Computed values

| compound | symmetry | system | theory | result | experiment |
|---|---|---|---|---|---|
| rhombohedral Zr$_3$O | R32, rhombohedral | - | DFT (PBEsol) | length of lattice vector a 5.590 angstrom; lattice parameter c 30.93 angstrom; density 6.896 g/cm3; ⟨d$_{NN}$⟩ 2.247 angstrom | - |
| tetragonal Li$_2$Ca$_2$STeF$_2$ | P4mm, tetragonal | - | rev-vdW-DF2 | length of lattice vector a 3.972 angstrom; lattice parameter c 8.930 angstrom; density 3.438 g/cm3; ⟨d$_{NN}$⟩ 2.431 angstrom | - |
| hexagonal Sc$_2$MgN | P6$_3$/mmc, hexagonal | - | DFT (r2SCAN) | length of lattice vector a 3.238 angstrom; lattice parameter c 15.76 angstrom; density 2.976 g/cm3; ⟨d$_{NN}$⟩ 2.482 angstrom; shortest Mg–X distance (X in the first shell) 3.238 angstrom; d$_{max}$ from Mg to its first coordination shell 3.305 angstrom | - |
| tetragonal GaHgSe$_2$ | I4/mcm, tetragonal | - | DFT (r2SCAN) | length of lattice vector a 8.046 angstrom; lattice parameter c 6.120 angstrom; density 7.180 g/cm3; ⟨d$_{NN}$⟩ 2.581 angstrom; shortest Hg–X distance (X in the first shell) 3.060 angstrom; d$_{max}$ from Hg to its first coordination shell 3.372 angstrom | - |
| cubic TiPd | Pm-3m, cubic | at 16 GPa | DFT (r2SCAN) | length of lattice vector a 3.076 angstrom; density 8.804 g/cm3; ⟨d$_{NN}$⟩ 2.664 angstrom; mean Pd-site bond distance (CN = 8) 2.664 angstrom | TiPd (Pm-3m) at ambient pressure: a = 3.18 Å (diffraction) |
| monoclinic MoNb$_3$As$_6$ | Cm, monoclinic | at 6 GPa | DFT (r2SCAN) | length of lattice vector a 13.38 angstrom; cell length b 3.279 angstrom; lattice parameter c 9.772 angstrom; density 7.694 g/cm3; ⟨d$_{NN}$⟩ 2.532 angstrom; shortest Nb–X distance (X in the first shell) 2.534 angstrom | - |
| monoclinic Mo$_4$SeTe$_7$ | Pm, monoclinic | - | r²SCAN+rVV10 | length of lattice vector a 6.087 angstrom; cell length b 3.515 angstrom; lattice parameter c 14.12 angstrom; density 7.455 g/cm3; ⟨d$_{NN}$⟩ 2.677 angstrom; angle between the a and c axes of the conventional cell 90.05 degrees | - |
| BaMnCO3F2 | P63/m | spins ferromagnetic | DFT (r2SCAN) | length of lattice vector a 4.915 angstrom; lattice parameter c 9.832 angstrom; density 4.687 g/cm3; ⟨d$_{NN}$⟩ 1.766 angstrom | BaMnCO3F2 (P63/m): a = 4.912, c = 9.919 Å (diffraction) |